Simulation summary

Calculations on RaSrSTe (space group R3m) with PET-MAD-S 1.6+D3(BJ) (machine-learned potential) yield a c44 of 28.82 GPa, a ν (Hill average) of 0.300, a polycrystalline P-wave velocity of 3.457 km/s, a S-wave velocity of the polycrystalline material of 1.846 km/s and a Debye temperature derived from elastic moduli of 186.1 K.
With r2SCAN meta-GGA, we obtain for BaGd2Te3 (space group C2/m) a mean atomic volume of 34.0 Å³ per atom.
Calculations on Pb4GeS2Se3 (space group R-3m) with r2SCAN+rVV10 yield a mean atomic volume of 26.4 Å³ per atom.
With DFT (PBEsol), we obtain for HfTi₂P₄ (space group Immm) a density of states within about 0.2 eV of the Fermi energy of 0.458 states/eV per atom.
With PET-OMat-S (machine-learned potential), we obtain for Au₂CdPbS₄ (space group Pmn2₁) a softest optical mode frequency at q = 0 (negative if unstable) of 25.65 cm⁻¹.
With r2SCAN meta-GGA, we obtain for pyrochlore In₂Si₂O₇ (shear strain of +1.8% between the [001] and [110] directions) an E_strain of 0.858 meV/atom and a shear stress τ of 1.582 GPa.
With HSE06 hybrid DFT, we obtain for X2-Y2SiO5 (space group C2/c) (+2% biaxial strain in the (001) plane, other dimensions held) a calculated electronic band gap of 6.34 eV. In experiments on unstrained Y2SiO5 (C2/c), the optical gap is 6.69 eV (8 K).
Calculations on LiZrNiIn (space group F-43m) with MACE-MPA-0 (machine-learned potential) yield a mean atomic volume of 16.1 Å³ per atom.
With DFT (PBEsol), we obtain for ScTiMn₄ (space group F4̄3m) (noncoplanar tetrahedral spin state) an a of 6.740 Å, a mass density of 6.780 g cm⁻³ and a mean nearest-neighbor separation of 2.515 Å.
With HSE06 hybrid DFT, we obtain for Ga₄InAs₂Sb₃ (space group Imm2) a calculated Eg (direct) of 0.478 eV.
With DFT (PBEsol), we obtain for LiAgWO₄ (space group I4̄) an enthalpy of formation of -1.72 eV atom⁻¹.
Calculations on MgSc2N (space group P63/mmc) (-3% biaxial strain in the (0001) plane) with MACE-MPA-0 (machine-learned potential) yield a mean atomic volume of 17.1 Å³ per atom.
With BEEF-vdW, we obtain for CsRbH2Cl4 (space group I422) (at 1.5 GPa) a conduction-band effective mass of 0.46 m0.
With r2SCAN meta-GGA, we obtain for ScLaAl₂O₆ (space group P3̄m1) a conduction-band effective mass of 2.24 m0.
Calculations on TiTaMoIr (space group F-43m) with PET-OMat-S (machine-learned potential) yield an enthalpy of formation of -0.57 eV atom⁻¹.
Calculations on TaP (space group Fm3̄m) with DFT (PBEsol) yield a mean atomic volume of 15.8 Å³ per atom.
With MACE-MPA-0+D3(BJ) (machine-learned potential), we obtain for Mg₄Zn₃O₇ (space group R3̄m) (R3̄m chemical order, 43% hetero-pairs) an enthalpy of formation of -2.33 eV atom⁻¹.
Calculations on RbKCuAs (space group P2₁/m) with r2SCAN meta-GGA (remark: doubtful) yield a hole eff. mass (directional harmonic avg.) of 2.472 m0.
Calculations on CuAlSe₂ (space group R3m) with DFT (PBEsol) yield an optical reflectivity at a wavelength of 589 nm of 27.33 %, a refractive index at 589 nm of 3.072, a k (589 nm) of 0.572, a refractive index at 193 nm of 1.930 and a k (193 nm) of 2.273. In experiments on CuAlSe2 (chalcopyrite, I-42d), the refractive index is 2.6.
Calculations on Co₂Cu₂Ni (space group P1̄) (P1̄ chemical order, 61% hetero-pairs) with r2SCAN meta-GGA yield a total magnetic moment per atom of 0.89 Bohr magnetons per atom.
With DFT (PBEsol), we obtain for NbVF₆ (space group I4/mmm) ((110) biaxial strain, ε = +1%) a total magnetic moment per atom of 0.00 Bohr magnetons per atom.
With DFT (PBEsol), we obtain for K2NiF4-type La₂NiO₄ (shear strain of +3.6% between the [100] and [001] directions) (remark: not the ground state) a density of states within about 0.2 eV of the Fermi energy of 0.262 states/eV per atom, a spin polarisation near the Fermi level of -57.79 % and a highest spin moment of any atom of 0.363 μ_B. Experimentally, unstrained La2NiO4 (phase not stated) has an ordered moment of 1.68 μB (for Ni, neutron diffraction).
With MACE-MPA-0 (machine-learned potential), we obtain for Ni₃CuAl₂ (space group P3m1) ((112̄0) biaxial strain, ε = -2.4%) a mean atomic volume of 11.9 Å³ per atom.
Calculations on CdSn₂Te₃ (space group I4/mmm) with vdW-DF2 (remark: doubtful: it includes the strain energy of another functional's geometry) yield an enthalpy of formation of -0.21 eV atom⁻¹.